When trigonal Au2PbHfO4 (P-3m1) is calculated with DFT (PBEsol), the volume is 16 Å³/atom.
When tetragonal YScAlN3 (I4mm) is calculated with DFT (PBEsol), the volume is 12 Å³/atom.
When tetragonal Fe2CoNi5 (P4/mmm) is calculated with PET-OMat-S (machine-learned potential), the volume is 11 Å³/atom.
We ran DFT-LDA on orthorhombic Pb2ZrRuO6 (Pmm2) and found that its volume is 13 Å³/atom.
When trigonal Na3AsP2H18 (P-3m1) (-1.5% (10-10) biaxial strain) is calculated with PET-MAD-S 1.6 (machine-learned potential), the volume is 9 Å³/atom.
We ran AM05 on TaHfPt2Te8 (P2/m) (remark: doubtful: it relaxed to a cell whose proportions differ from the given one's by over 8%) and found that its volume is 28 Å³/atom.
When ScBN2 (R3m) is calculated with MACE-MPA-0 (machine-learned potential), the volume is 10 Å³/atom.
We ran DFT (PBEsol) on InOF (Fddd) and found that its volume is 13 Å³/atom. Measurements on it find a volume of 12.48 Å³/atom (diffraction).
We ran DFT (r2SCAN) on triclinic ScGaGeSiO7 (P1) (-1% (001) biaxial strain) and found that its volume is 11 Å³/atom.
When Hg2SeTe (P3m1) is calculated with revTPSS, the volume is 33 Å³/atom.
When orthorhombic Cd2Zn6SeS5Te2 (Cmm2) is calculated with DFT (PBE), the volume is 24 Å³/atom.
When hexagonal gallium nitride (P6_3/mmc) is calculated with rev-vdW-DF2, the volume is 16 Å³/atom. In experiments on GaN (P63mc), the volume is 11.52 Å³/atom (diffraction).